Simulation summary

Crystal	Space group	System	experimental value	Theory	Remark	Result
Cs2K2PtC2I2	C2/m	-	-	r²SCAN+rVV10	-	enthalpy of formation -0.80 eV/atom
CrO(PO₄)	P4₂/mbc	-	-	r²SCAN+U	-	average volume per atom 12.3 Å3/atom
RbFeF₄	Pmmn	-	-	r²SCAN+U	-	magnetic moment 0.00 μB/atom
CsK2CuGe4	Pnma	(100) surface	-	r2SCAN meta-GGA	perhaps lowered by a distortion	E_surf 0.41 J/m²
MnNiAl₂	P4/mmm	-	Ni0.5Mn0.5Al (alloy, Pm-3m): saturation moment per atom 0.385 μB (4 K, vibrating sample magnetometry)	r2SCAN meta-GGA	-	maximum local magnetic moment 3.05 Bohr magnetons; saturation magnetisation μ_0M_s 0.66 T; unsigned degree of spin polarisation at E_F 6 %; E(lowest non-FM order) − E(FM) 14 meV per magnetic atom
V₁₆Zn₃Sn₅	P4/mmm	double counting: fixed, bands: pbesol, kelvin: 600	-	PBEsol+DMFT at 600 K with a fixed double counting, paramagnetic	-	PM-state E_gap (DMFT) 0.0 eV; mass enhancement m*/m from DFT+DMFT 1.43; DMFT Sommerfeld coefficient C_el/T per formula unit 78.4 mJ/(mol K²); maximum single-axis long-lived local moment of the paramagnetic phase from DMFT 0.43 Bohr magnetons; highest DMFT-calculated instantaneous local moment along the quantization axis 2.00 Bohr magnetons
MnSi₂B₂O₈	P2₁/c	double counting: following, bands: pbesol, kelvin: 600	-	PBEsol+DMFT at 600 K	-	magnetic-ion contribution to the states at the poorer edge of the DMFT gap (0 if there is no gap or a wide band sets it) 66 %
LaMgNiN₃	P4mm	-	-	r2SCAN meta-GGA	-	crystallographic density D_x 4.19 g/cm^3; energy relative to competing phases 107 meV/atom; cohesive energy of the solid 4.78 eV/atom; D(E_F) 0.25 per eV per atom